Calculated properties

Formula  Space group  Case  experimental value  Theory  Remark  Result
intermetallic HfZr3  P6_3/mmc  -1.6% biaxial strain in the (0001) plane  -  DFT-PBEsol  -  a-axis length 6.252 angstrom; c lattice constant 5.157 angstrom; crystallographic density Dx 8.602 g/cm³; average distance from each atom to its closest neighbor 3.118 angstrom; minimum distance from Zr to its nearest neighbors 3.116 angstrom; maximum distance from Zr to its first-shell neighbors 3.151 angstrom
WSSe  P-3m1  -1% uniaxial strain along [11-20]  WSSe (P3m1): optical gap 1.89 eV (film, 1 layer, 4 K, reflectance contrast and photoluminescence)  GW (G₀W₀@PBE)  doubtful  calculated E_gap 1.20 eV
Al3P2As  P3m1  -  -  PET-OMAD-S (machine-learned potential)  -  lowest zone-center optical phonon frequency (negative if imaginary) 72.20 1/cm
intermetallic PtIn4  Im-3m  -  -  DFT-r2SCAN  -  formation energy from the elements -0.18 eV per atom
lithium manganese fluoride LiMn3F7  C2/c  -  -  DFT-r2SCAN  -  total magnetic moment per atom 0.00 μ_B/atom
GaAlPN  Pmm2  -  -  DFT (LDA)  -  shear modulus (VRH average) 66.00 GPa; Young's modulus E in the Hill approximation 168.0 GPa; Poisson's ratio (Voigt–Reuss–Hill average) 0.273; empirically predicted hardness HV 9.966 GPa; longitudinal sound speed in the polycrystalline material 7.304 km s⁻¹; speed of sound (shear waves, polycrystal) 4.083 km s⁻¹
intermetallic Fe5Pt2Ni3  P2/m  at 4 GPa  -  DFT-r2SCAN  -  near-Fermi-level density of states (DOS, window half-width ≈ 0.2 eV) 0.573 states/eV per atom; near-EF spin polarization -50.37 %; largest on-site spin moment 2.971 μ_B
hafnium tin telluride HfSnTe4  I-4  +2.4% biaxial strain in the (001) plane, other dimensions held  -  DFT-PBEsol  doubtful: the gap is so narrow that the bands may be inverted  hole effective mass (harmonic mean over directions) 0.584 m_e
CoAgAl2  P4/mmm  on the lattice of CoCuAl2  -  PET-OMat-S (machine-learned potential)  without LO-TO splitting  highest phonon wavenumber at q = 0 (without LO–TO splitting) 418 1/cm
intermetallic Ni3Sn2Bi2  Cm  +2% uniaxial strain along [100]  -  DFT-PBEsol  -  maximum distance from Ni to its first-shell neighbors 2.942 angstrom; avg. transverse strain εT -0.526 %
AuAgHg2  Pmm2  -2.25% biaxial strain in the (001) plane, other dimensions held  -  DFT-PBEsol  doubtful  energy difference ΔE with respect to the unstrained lattice 15.34 meV per atom
scandium gallium nitride Sc3GaN4  R-3m  -  -  DFT-PBE  -  calculated smallest direct gap 1.575 eV
tantalum niobium titanium silicide TaNbTiSi6  P2  -  -  DFT-PBE  -  volume 14.5 Å³/atom
strontium monosulfide  Fm-3m  on the lattice of CaS  unstrained SrS (NaCl type, Fm-3m): zone-centre TO phonon 194 cm⁻¹  DFT-PBEsol  without LO-TO splitting  highest phonon wavenumber at q = 0 (without LO–TO splitting) 256 1/cm
cadmium aluminum indium oxide Cd2AlIn3O8  R-3m  +1.2% biaxial strain in the (0001) plane  -  DFT (LDA)  doubtful  hole effective mass (harmonic mean over directions) 1.774 m_e
niobium hemicarbide  P-3m1  at 12 GPa  -  DFT-PBE  -  volume 13.5 Å³/atom